DFT results

Compound	Space group	System	experimental value	Theory	Volume per atom [Å³ per atom]
monoclinic La$_2$Cr$_2$C$_3$	C2/m	-	-	r2SCAN	14.8
tetragonal Y$_2$ScInP$_4$	I$\bar{4}$m2	-	-	PET-MAD-S 1.6 (machine-learned potential)	21.6
cubic Rh$_7$Ag	Fm$\bar{3}$m	-	-	PET-MAD-S 1.6 (machine-learned potential)	14.1
tetragonal Rb$_2$NbBr$_2$I$_4$	I4/mmm	-	-	r2SCAN	39.6
Y2Mo2O7	Fd-3m	-	volume = 12.17 Å³/atom (diffraction)	r2SCAN	12.3
cubic PbO	F$\bar{4}$3m	-	PbO (P4/nmm): volume = 19.83 Å³/atom (295 K, diffraction)	LDA	20.9
monoclinic ordered CrAl$_{0.5}$In$_{0.5}$Se$_3$	Cm	AFM stacking of FM (001) layers	-	r2SCAN+rVV10	23.1
rock-salt YN	-	-	volume = 14.65 Å³/atom (diffraction)	PBEsol	14.3
tetragonal LaAu$_4$Cd$_3$	P4/mmm	-	-	PET-OMat-S (machine-learned potential)	24.1
fcc Zr	-	-	Zr (Im-3m): volume = 23.72 Å³/atom (diffraction)	PET-OMat-S (machine-learned potential)	23.2
rhombohedral Re$_3$ZrS$_4$Te$_4$	R3m	-	-	MACE-MPA-0 (machine-learned potential)	23.2
antiperovskite Sr$_3$SnO	Pm$\bar{3}$m	-	-	LDA	25.5
Ga4SiC4	P63mc	+0.75% biaxial strain in the (0001) plane	-	MACE-MPA-0 (machine-learned potential)	12.1
D022 TiAl$_3$	-	-	-	PBEsol	15.6
CsAgCdTe2	I-4m2	-	-	PBEsol	32.2
CS2	Pbcn	-	-	rVV10	25.3